cubic Ag2O (Pn-3m); DFT-r2SCAN (remark: without LO-TO splitting); highest-frequency Γ mode without LO–TO splitting: 551 cm⁻¹ [measured: highest zone-centre phonon 540 cm⁻¹ (powder, 300 K, far-infrared absorption)]
AgAl3 (Pm-3m); WC; N(E) within ~0.2 eV of E<sub>F</sub>: 0.337 states/eV per atom; average Fermi velocity: 13.40 10⁵ m/s
tetragonal PbTiO3 (P4mm), -0.75% uniaxial strain along [001]; GW (G₀W₀@PBE); theoretical lowest direct band-gap energy E<sub>dir</sub>: 4.460 eV
LaLiSb<sub>2</sub>O<sub>7</sub> (I-4m2, #119); DFT-PBEsol; enthalpy of formation: -1.94 eV atom⁻¹
Na2Mg2CS (P4mm), -0.75% biaxial strain in the (001) plane; HSE06@PBE; theoretical lowest direct band-gap energy E<sub>dir</sub>: 1.665 eV
diamond-cubic Ge (Fd-3m); PBEsol0; theoretical lowest direct band-gap energy E<sub>dir</sub>: 0.722 eV
Ga<sub>3</sub>PSb<sub>2</sub> (I-4m2, #119), at the lattice parameters of Ga<sub>3</sub>AsSb<sub>2</sub>; MACE-MPA-0 (machine-learned potential); shear modulus (VRH average): 28.82 GPa; polycrystalline Young's modulus (Hill): 71.47 GPa; elastic stiffness c11: 85.76 GPa; elastic stiffness c12: 13.62 GPa; elastic stiffness c13: 34.85 GPa; elastic stiffness c33: 74.89 GPa
WSSe (P3m1, #156); rev-vdW-DF2; N(E) within ~0.2 eV of E<sub>F</sub>: 0.374 states/eV per atom; average Fermi velocity: 3.736 10⁵ m/s; shear modulus (VRH average): 29.74 GPa; polycrystalline Young's modulus (Hill): 73.92 GPa; elastic stiffness c11: 167.1 GPa; elastic stiffness c12: -0.24 GPa